DFT results

BEEF-vdW predicts that a neutral arsenic monovacancy (VAs) (site 1 of 2) in cadmium diarsenide in #92 (24-atom supercell) has a calculated gap between the highest occupied and lowest unoccupied levels of 0.000 eV.
DFT (PBEsol) predicts that BiTa3KCs3O12 in #166 (remark: doubtful: the cell and its end members may not have kept one structure) has a mixing enthalpy with respect to Im-3m K4Ta3BiO12 and Im-3m Cs4Ta3BiO12 of 4.944 meV atom⁻¹.
HSE12s gives the (100) surface of Zr2Zn3 in Fdd2 (6.9 Å film) a calculated electronic band gap of 0.00 eV.
DFT (LDA) predicts that a 2D sheet of CuAs2Se in #156 (2 ML) has a cleavage energy of 0.89 J/m^2.
DFT (r2SCAN) predicts that NbNiCuAl in I-4m2 has a Debye temperature (elastic) of 390.0 K.
hybrid DFT (HSE06) gives tellurium incorporated on the aluminum sublattice (TeAl) in Rh2O3(II)-type aluminum oxide (1-in-16 replacement) an a-axis lattice constant of 7.073 Å, a lattice constant b of 4.887 Å, a length of lattice vector c of 5.011 Å, a ⟨d⟩ from the doped site to its 6 NNs of 2.230 Å and a volumetric strain based on volume per atom of 4.653 %.
DFT (r2SCAN) gives a film with its surfaces parallel to the (100) planes of ordered Sc0.2In0.8N (~7 Å thick ({310} of the parent cubic lattice)) an EA of 4.34 eV.
r2SCAN+rVV10 predicts that the Cu2Ni2Co (0001) surface in #164 (slab thickness = 10.2 Å) has a density of states N(E) averaged over approximately EF ± 0.2 eV of 0.760 states/eV per atom, a spin polarisation of the electronic states near the Fermi level of -58.11 % and a largest local magnetic moment (spin contribution) of 1.984 μB.
DFT (r2SCAN) gives the (100) surface of HgC4N2H4Br2 in C2/m (17.9 Å film) an IP of 6.04 eV.
DFT (r2SCAN) gives silicon incorporated on the carbon sublattice (SiC) (5-fold site) in Hf2Al2Ti2C5 in #166 (1-in-15 replacement) (remark: doubtful: the cells may differ in a second way, such as a distortion that only some of them made, so their differences needn't come from the stated change) a substitution energy of 2.11 eV.
DFT (PBEsol) gives a neutral gallium monovacancy (VGa) (site 1 of 4) in ordered Ga0.8Al0.2P in #160 (40-atom supercell) (remark: doubtful: the moment doesn't fit the electron count, so bands are partly filled on this k-mesh) a net spin magnetization integrated over the cell of 0.639 μB and a largest local magnetic moment (spin contribution) of 0.137 μB.
DFT (r2SCAN) gives a neutral sulfur monovacancy (VS) (site 3 of 3) in SnCuGd3S7 in #173 (24-atom supercell) a net spin magnetization integrated over the cell of 42 μB and a largest local magnetic moment (spin contribution) of 6.777 μB.
hybrid DFT (HSE06) predicts that the AgGeSiP3 (010) surface in #8 (slab thickness = 7.5 Å) has a calculated electronic band gap of 0.75 eV.
hybrid DFT (HSE06) predicts that Ga2SrTe4 in #66 has a calculated widest DOS gap near the Fermi level EF of 1.182 eV and a calculated gap between the highest occupied and lowest unoccupied levels of 1.182 eV. Experiment gives Ga2SrTe4 (I4/mcm) a band gap of 0.93 eV (powder, 295 K, diffuse reflectance).
DFT (PBEsol) gives the AuPtCaSr (110) surface in #216 (slab thickness = 7.6 Å) a WF of 2.86 eV.
DFT (r2SCAN) gives a neutral C-on-N antisite in MnHgC4N4S4 in P1 (28-atom cell) a net spin magnetization integrated over the cell of 9 μB and a largest local magnetic moment (spin contribution) of 4.123 μB.